{"formula": "AgCo2GaTe4", "sg": "I-42m, no. 121", "xc": "SevenNet-0 (machine-learned potential)", "remark": "not the ground state", "elastic constant C44 [GPa]": 18.25, "Poisson's ratio (Hill average)": 0.364, "longitudinal speed of sound in a polycrystal [km/s]": 3.388, "transverse speed of sound in a polycrystal [km/s]": 1.567, "elastic Debye temperature [K]": 174.2}
{"formula": "In2B2Al3P7", "sg": "R3m, no. 160", "xc": "GFN1-xTB (tight binding)", "remark": "without LO-TO splitting", "highest zone-center phonon frequency [cm⁻¹]": 659}
{"formula": "wurtz-stannite AgCd2GaS4", "xc": "GLLB-SC", "hole mass (harmonic mean over directions) [m_e]": 0.563}
{"formula": "Co5PtCu", "sg": "I4mm, no. 107", "xc": "PBEsol", "volume [Å³ per atom]": 11.3}
{"formula": "CaIn2Se4", "sg": "P-42m, no. 111", "xc": "HSE06", "lowest optical phonon at the zone centre (negative if imaginary) [cm⁻¹]": 54.81}
{"formula": "Hf2Au4Cd3", "sg": "P-3m1, no. 164", "xc": "HSEsol", "volume [Å³ per atom]": 18.6}
{"formula": "TaCo2", "sg": "Fd-3m, no. 227", "case": "under 3 GPa pressure", "xc": "HSE06", "density of states within about 0.2 eV of the Fermi level [states/eV per atom]": 0.806, "spin polarisation near the Fermi level [%]": 14.67, "largest spin moment on one atom [μB]": 1.480}
{"formula": "HgS (mercury sulfide)", "sg": "Pm-3m, no. 221", "xc": "rSCAN", "density of states within about 0.2 eV of the Fermi level [states/eV per atom]": 0.927, "mean Fermi velocity [10⁵ m/s]": 4.024}
{"formula": "Zr4Fe7Ge6", "sg": "Im-3m, no. 229", "case": "+3% (001) biaxial strain", "xc": "r2SCAN", "net magnetic moment [μB per atom]": 0.99}
{"formula": "VPd2Au", "sg": "R-3m", "xc": "r2SCAN", "formation energy [eV per atom]": -0.15}
{"formula": "Ag2CdSiTe4", "sg": "I-4, no. 82", "case": "at the lattice parameters of Ag2ZnSiTe4", "xc": "HSE06", "calculated smallest direct gap [eV]": 1.625}
{"formula": "BiOCl (bismuth oxychloride)", "case": "two-dimensional (2D) nanosheet", "xc": "SCAN", "calculated smallest direct gap [eV]": 3.770}
{"formula": "Ir7RhNi2", "sg": "P3m1, no. 156", "case": "+3% [0001] uniaxial strain", "xc": "HSE06", "energy relative to the unstrained cell [meV/atom]": 14.75, "uniaxial stress, positive in tension [GPa]": 11.95}
{"formula": "MgDy2S3", "sg": "P-3m1, no. 164", "xc": "PBEsol", "volume [Å³ per atom]": 19.7}
{"formula": "GdF3 (gadolinium fluoride)", "sg": "P63/m, no. 176", "xc": "PBEsol+SOC", "net magnetic moment [μB per atom]": 1.74, "measured": "GdF3 (Pnma): saturation moment per atom 1.75 μB (powder, 2 K, VSM magnetometry)"}
{"formula": "Mg7S5Se2", "sg": "R-3m, no. 166", "case": "-1.6% (0001) biaxial strain", "xc": "HSE06", "calculated smallest direct gap [eV]": 3.848, "energy relative to the unstrained cell [meV/atom]": 5.138, "mean in-plane stress, positive in tension [GPa]": -2.859}
{"formula": "Al3Sc2In2N7", "sg": "I4/mmm, no. 139", "case": "-0.75% (001) biaxial strain", "xc": "PET-OMAD-S (machine-learned potential)", "volume [Å³ per atom]": 10.4}
{"formula": "YAlCO", "sg": "R-3m", "xc": "SevenNet-l3i5 (machine-learned potential)", "volume [Å³ per atom]": 13.5}
{"formula": "ZrZnPbAl", "sg": "Pmmm, no. 47", "case": "-2.4% (001) biaxial strain", "xc": "HSE06", "calculated band gap [eV]": 0.00}
{"formula": "LiLa2O3H", "sg": "Immm", "case": "+4.5% shear strain between [100] and [010]", "xc": "PBEsol", "calculated band gap [eV]": 1.80}
{"formula": "C4H12Si", "sg": "Pnma, no. 62", "xc": "LDA", "hole mass (harmonic mean over directions) [m_e]": 2.058}
{"formula": "FeCo2B", "sg": "Pnma, no. 62", "case": "-1% (100) biaxial strain", "xc": "PBEsol", "longest distance from Co to its first shell of neighbours [Å]": 2.034, "strain normal to the (100) plane [%]": 1.481}
{"formula": "Ba4Sn", "sg": "I4/m, no. 87", "xc": "PBEsol", "calculated band gap [eV]": 0.00}
{"formula": "Ge2MgS2Te", "sg": "P-3m1, no. 164", "xc": "TASK", "mean electron effective mass [electron masses]": 0.27}